1. B-Ta2O5: HSE calculated direct band gap 4.858 eV [expt.: Ta2O5 (Amm2): band gap 4.0 eV (powder, diffuse reflectance)]
2. TiP2S6 (R3, No. 146), 2D sheet, number of layers: 2: HSE06+D3 calculated direct band gap 2.370 eV, reciprocal of the direction-averaged inverse hole effective mass 1.304 m_0
3. Cs2TlCl5 (I4mm), (100) surface, 15.4 Å film: HISS+SOC calculated direct band gap 4.092 eV
4. Cu2ZnI4 (I-42m, No. 121): sX-LDA calculated direct band gap 3.147 eV [expt.: Cu2ZnI4 (I-42m): band gap 3.1 eV (film, optical absorption)]
5. NaSr3Sb2H (Immm, No. 71): HSE calculated direct band gap 1.617 eV, reciprocal of the direction-averaged inverse hole effective mass 0.406 m_0
6. (010) CoPSe surface (Pca2_1, No. 29), film thickness 11.1 Å: HSE calculated direct band gap 1.592 eV
7. (11-20) ordered Ba0.5Sr0.5Cl2 surface (R-3m, No. 166), film thickness 7.5 Å: r²SCAN calculated direct band gap 5.228 eV
8. ZnPS3 (P-1), sheet, 1 layer: HSE06+D3 calculated direct band gap 4.382 eV
9. (10-10) Zn3SeTe2 surface (P6_3mc, No. 186), film thickness 7.2 Å: HSE calculated direct band gap 2.416 eV
10. Ba3MgGe2 (Ibam): HSE calculated direct band gap 0.466 eV, reciprocal of the direction-averaged inverse hole effective mass 0.452 m_0
11. TeSe2 (C2/m, No. 12), 2D sheet, number of layers: 4: HSE06+D3 calculated direct band gap 1.873 eV
12. (100) In2Ga2AlSb5 surface (I-4m2, No. 119), film thickness 8.9 Å: HSE12s calculated direct band gap 1.155 eV
13. (100) Mg2AgGaSe4 surface (I-42m, No. 121), film thickness 14.9 Å: HISS calculated direct band gap 2.347 eV
14. Sr2AsI (R-3m, No. 166): HISS calculated direct band gap 2.586 eV
15. AgAlSe2 (P42/m), (101) surface, 12.9 Å film: HSE calculated direct band gap 3.530 eV [expt.: bulk AgAlSe2 (chalcopyrite, I-42d): band gap 2.55 eV]
16. (001) RaAg2SiSe4 surface (I222, No. 23), film thickness 4.2 Å: HLE16 calculated direct band gap 2.858 eV